With LDA, we obtain for the Mn-Cr-Ti compound MnCrTi2 [Fm-3m] a density of 6.676 g/cm³, a mean distance to the nearest neighbour of 2.539 Å, a lattice constant a of 5.864 Å and a mean distance from the Ti site to its 8 nearest neighbours of 2.539 Å.

With PBE, we obtain for lead silicide (PbSi) [I-4m2] a density of 7.924 g/cm³, a mean distance to the nearest neighbour of 2.907 Å, a lattice constant a of 5.598 Å, a lattice constant c of 3.147 Å and a mean distance from the Si site to its 6 nearest neighbours of 2.987 Å.

Calculations on RuNiGeSi [Pm] with LDA yield a density of 8.394 g/cm³, a mean distance to the nearest neighbour of 2.335 Å, a lattice constant a of 5.605 Å, a lattice constant b of 3.046 Å, a lattice constant c of 6.036 Å and a β of the conventional cell of 90.61 °.

With PBE, we obtain for the Lu-Tl compound LuTl3 [Pm-3m] a density of 12.17 g/cm³, a mean distance to the nearest neighbour of 3.363 Å, a lattice constant a of 4.756 Å and a mean distance from the Lu site to its 12 nearest neighbours of 3.363 Å. Measurements on LuTl3 (Pm-3m) find a = 4.653 Å (diffraction).

With PBEsol, we obtain for Gd2YO2 [I4/mmm] a density of 5.882 g/cm³, a mean distance to the nearest neighbour of 2.565 Å, a lattice constant a of 3.869 Å, a lattice constant c of 16.42 Å and a mean distance from the Y site to its 20 nearest neighbours of 4.207 Å.

With PBE, we obtain for CoAl [Imma] a density of 5.870 g/cm³, a mean distance to the nearest neighbour of 2.463 Å, a lattice constant a of 5.155 Å, a lattice constant b of 7.658 Å and a lattice constant c of 4.925 Å. As measured, CoAl (Pm-3m) has a density of 6.04 g/cm³ (given as specific gravity).

Calculations on CoRuCu4 [R-3m] with PBEsol yield a density of 8.198 g/cm³, a mean distance to the nearest neighbour of 2.356 Å, a lattice constant a of 3.735 Å, a lattice constant c of 20.83 Å and a mean distance from the Ru site to its 8 nearest neighbours of 2.462 Å.

With PBE, we obtain for titanium tantalum silicide (TiTaSi4) [F222] a density of 6.544 g/cm³, a mean distance to the nearest neighbour of 2.547 Å, a lattice constant a of 4.817 Å, a lattice constant b of 8.339 Å, a lattice constant c of 8.620 Å and a mean distance from the Ta site to its 10 nearest neighbours of 2.706 Å.

Calculations on strontium bismuth oxide (Sr3Bi2O8) [R-3m] with PBEsol yield a density of 6.198 g/cm³, a mean distance to the nearest neighbour of 2.085 Å, a lattice constant a of 6.082 Å, a lattice constant c of 20.29 Å and a mean distance from the Bi site to its 4 nearest neighbours of 1.992 Å.

With PBEsol, we obtain for BaK2S2 [P-3m1] a density of 2.933 g/cm³, a mean distance to the nearest neighbour of 3.076 Å, a lattice constant a of 4.806 Å, a lattice constant c of 7.914 Å and a mean distance from the K site to its 4 nearest neighbours of 3.109 Å.

Calculations on Mg4As2S [P-6m2] with PBEsol yield a density of 2.550 g/cm³, a mean distance to the nearest neighbour of 2.500 Å, a lattice constant a of 4.442 Å, a lattice constant c of 10.63 Å and a mean distance from the S site to its 5 nearest neighbours of 2.553 Å.

Calculations on magnesium cadmium tungsten oxide (Mg2CdWO6) [Imm2] with r²SCAN yield a density of 4.914 g/cm³, a mean distance to the nearest neighbour of 1.922 Å, a lattice constant a of 6.061 Å, a lattice constant b of 6.344 Å, a lattice constant c of 7.748 Å and a mean distance from the Mg site to its 5 nearest neighbours of 2.088 Å.

With r²SCAN, we obtain for Hg3Zn2CdS3Se3 [P31m] a density of 6.448 g/cm³, a mean distance to the nearest neighbour of 2.458 Å, a lattice constant a of 7.187 Å, a lattice constant c of 6.782 Å and a mean distance from the Hg site to its 4 nearest neighbours of 2.588 Å.

With PBEsol, we obtain for ZnSiP2 [P4/mmm] a density of 4.440 g/cm³, a mean distance to the nearest neighbour of 2.618 Å, a lattice constant a of 3.108 Å, a lattice constant c of 6.016 Å and a mean distance from the P site to its 14 nearest neighbours of 2.842 Å. Experimentally, ZnSiP2 (I-42d) has a density of 3.39 g/cm³ (X-ray).

Calculations on Hg4TeSe3 [P-43m] ((001) plane strained biaxially by +3%) with PBEsol yield a density of 7.875 g/cm³, a mean distance to the nearest neighbour of 2.702 Å, a shortest distance from Se to its first shell of neighbours of 2.687 Å, a longest distance from Se to its first shell of neighbours of 2.693 Å and a strain normal to the (001) plane of -4.570 %.

With PBE, we obtain for Zn3SeTe2 [P63mc] a density of 5.327 g/cm³, a mean distance to the nearest neighbour of 2.580 Å, a lattice constant a of 4.264 Å, a lattice constant c of 21.00 Å and a mean distance from the Zn site to its 4 nearest neighbours of 2.617 Å.